Calculated properties

Compound; Space group; Functional; Remark; ΔEf [eV per atom]; experimental value
ordered SrHf₀.₅Ti₀.₅O₃; Amm2, no. 38; LDA; doubtful: it includes the strain energy of another functional's geometry; -3.6; -
YIn₄N₅; I4/m, no. 87; LDA; doubtful: it includes the strain energy of another functional's geometry; -0.4; -
AgLaTiO₄; I4mm, no. 107; SevenNet-l3i5 (machine-learned potential); -; -2.5; -
GaInO₃; R3, no. 146; MACE-MPA-0 (machine-learned potential); -; -1.8; -
ordered Sc₀.₄In₀.₂Ga₀.₄N; R3̄m, no. 166; LDA; -; -1.1; -
SnWO₅; I4mm, no. 107; r²SCAN+rVV10; -; -1.9; -
ordered Sc₀.₆Ga₀.₄N; R3̄m, no. 166; MACE-MPA-0 (machine-learned potential); -; -1.2; -
ordered In₀.₅Ga₀.₅Se; P4/mmm, no. 123; PET-MAD-S 1.6 (machine-learned potential); -; -0.5; -
ordered GeS₀.₂₅Se₀.₇₅; Imma, no. 74; PBE; doubtful: it includes the strain energy of another functional's geometry; -0.2; -
ReGe2; C2/m; optB86b-vdW; -; 0.0; ReGe2 (phase not stated): formation enthalpy -8.37 kJ/mol (vapor-tension measurements)
ScPbSbBr₂; P6̄m2, no. 187; rVV10; -; -0.5; -
IrOTe; P3m1, no. 156; LAK; doubtful: it includes the strain energy of another functional's geometry; -0.1; -
LaNbO4; P-4m2; PBE; doubtful: it includes the strain energy of another functional's geometry; -2.9; -
Zn₂In₂O₅; P6₃/mmc, no. 194; PBEsol+D3; -; -1.7; -
Mg3Zn5O8; C2; PBE; -; -1.9; -
ordered Mg₀.₅Cd₀.₂₅Zn₀.₂₅S; P4/mmm, no. 123; PBEsol; -; -1.0; -
Bi₄SbO₄Br; C2/m, no. 12; MACE-MPA-0 (machine-learned potential); -; -1.0; -
VGeSi; I4mm, no. 107; PET-MAD-S 1.6 (machine-learned potential); -; -0.2; -
NaCuCl₂; Amm2, no. 38; PBE+D4; doubtful: it includes the strain energy of another functional's geometry; -1.0; -
Sn₅ZnO₆; P3̄m1, no. 164; PBE; doubtful: it includes the strain energy of another functional's geometry; -0.8; -
In2GaN3; P3m1; BLYP; doubtful: it includes the strain energy of another functional's geometry; -0.1; -
MoTiB₂; I4₁md, no. 109; PBE; -; -0.8; -
TiSSe; C2/m, no. 12; r2SCAN; doubtful: it includes the strain energy of another functional's geometry; -1.4; -
orthorhombic strontium hafnium oxide; Pnma, no. 62; PBEsol; -; -3.5; formation enthalpy -1784 kJ/mol (298 K, Kubaschewski's thermochemical tables)